Calculated properties

DFT-r2SCAN run on Pr2AlO3N [Immm, #71] (remark: 4f moments left out) finished: net spin moment = 0.00 μ_B/atom
DFT-r2SCAN run on Sc4TiGe3 [P-31m, #162] finished: incompressibility = 94 GPa
DFT-r2SCAN run on Pt4InGe3 [Cmc21], (130) surface finished: γ_surf = 1.30 J/m2
r²SCAN+U run on Sr2CaCrO6 [P21/c] finished: mean atomic volume = 13.0 Å³ per atom
r²SCAN+U+rVV10 run on Cu2Si3O7 [Cmc21, #36] finished: crystallographic density D_x = 3.03 g/cm³, E_hull (compound itself excluded from the hull) = 85 meV atom⁻¹
DFT-r2SCAN run on CsSc4Se6 [Pmm2, #25] finished: shear modulus = 20 GPa, modulus of elasticity = 50 GPa
r²SCAN+rVV10 run on Sc2O3 [C2/m, #12], (100)-oriented surface, another termination finished: γ_surf = 1.49 J/m2
DFT-r2SCAN run on Fe2Pd [Fd-3m, #227] finished: E_f = -0.01 eV atom⁻¹
DFT-r2SCAN run on BaSrGe3 [Cmcm, #63], (010)-oriented surface finished: work function Φ = 2.25 eV
DFT-r2SCAN run on Co3Al2O8 [R-3m] finished: equilibrium morphology flatness = 1.44, degree of elongation of the equilibrium particle shape = 1, 5 nm particle formation energy = -1.803 eV atom⁻¹
DFT-r2SCAN run on Sc3Hf6Ti3AsTe23 [P3] finished: shear modulus = 15 GPa, modulus of elasticity = 36 GPa
DFT-r2SCAN run on Cr3B4 [Immm, #71] finished: mean atomic volume = 8.2 Å³ per atom; vs expt.: volume = 8.20 Å³/atom (diffraction)
DFT-r2SCAN run on Pd2PtB [C2221, #20] finished: shear modulus = 46 GPa, modulus of elasticity = 127 GPa
DFT-r2SCAN run on BeSi2C3 [P63/mmc, #194] finished: E_f = 0.05 eV atom⁻¹
DFT-r2SCAN run on Li4CaO [I4/mmm, #139], (110)-oriented surface finished: γ_surf = 0.53 J/m2
DFT-r2SCAN run on Hf2ZrOs3Ir3Al3 [P3m1, #156] finished: net spin moment = 0.00 μ_B/atom
DFT-r2SCAN run on Na2Si2O3Se2 [C2] finished: E_f = -2.07 eV atom⁻¹
DFT-HSE06 run on Cs2B12H12 [Fm-3, #202] finished: calculated VBM–CBM gap = 6.47 eV
DFT-r2SCAN run on Ta55Sb8Se10 [I4/mmm, #139] finished: crystallographic density D_x = 13.62 g/cm³, E_hull (compound itself excluded from the hull) = 51 meV atom⁻¹, cohesive energy per atom = 6.88 eV atom⁻¹, DOS at E_F = 0.60 per eV per atom
DFT (LDA) run on Sc4NbGe3 [I4/mcm, #140], (321)-oriented surface finished: γ_surf = 1.79 J/m2
DFT-HSE06 run on Cu3POSe3 [Cm] finished: calculated VBM–CBM gap = 1.27 eV
the study of a defect (r²SCAN+rVV10, against HSE06's band edges) run on Sc2TeI4 [C2/m, #12], H_{i} center finished: E_f(defect) at E_F = (E_V + E_C)/2 for the most favorable chemical potentials = 1.32 eV
r²SCAN+rVV10 run on CsSc12Hf8B4S18 [Pmm2, #25] finished: crystallographic density D_x = 5.70 g/cm³, E_hull (compound itself excluded from the hull) = 39 meV atom⁻¹, cohesive energy per atom = 6.15 eV atom⁻¹, DOS at E_F = 0.40 per eV per atom
DFT-r2SCAN run on TiTa2WP4 [Pmm2, #25] finished: shear modulus = 127 GPa, modulus of elasticity = 315 GPa
DFT-r2SCAN run on Tb3IrTe2 [C2/m, #12] finished: shear modulus = 32 GPa, modulus of elasticity = 82 GPa
r²SCANh run on Li2GeO3 [C2/m, #12], V_{O}^{0} center finished: vacancy-induced change in total magnetic moment = 0.00 μ_B
r²SCAN+rVV10 run on Sn5O8 [P21/c, #14] finished: E_f = -1.79 eV atom⁻¹
DFT-r2SCAN run on Lu7ThV8O24 [Pm, #6] finished: shear modulus = 80 GPa, modulus of elasticity = 212 GPa
DFT-r2SCAN run on Y6Zr21C26 [Fm-3m, #225] finished: net spin moment = 0.02 μ_B/atom
DFT-r2SCAN run on MgHf2N3 [Immm, #71], (150)-oriented surface finished: γ_surf = 1.86 J/m2
a calculation of effective masses (r²SCAN on HSE06's structure, without spin-orbit coupling) run on Zn2GaO2N [Cmc21, #36] finished: electron density-of-states effective mass = 0.19 m_0, hole density-of-states effective mass = 2.70 m_0, avg. m_h* = 1.91 m_0, minimum energy separation to the next conduction band for states near the CBM = 3.79 eV, smallest principal value of the conduction-band effective mass tensor = 0.19 m_0, effective electron mass m_n* in the direction of largest mass = 0.20 m_0
r²SCAN+rVV10 run on RbGaC9Te2 [Pmna, #53] finished: crystallographic density D_x = 3.42 g/cm³, E_hull (compound itself excluded from the hull) = 49 meV atom⁻¹, cohesive energy per atom = 6.23 eV atom⁻¹, DOS at E_F = 0.01 per eV per atom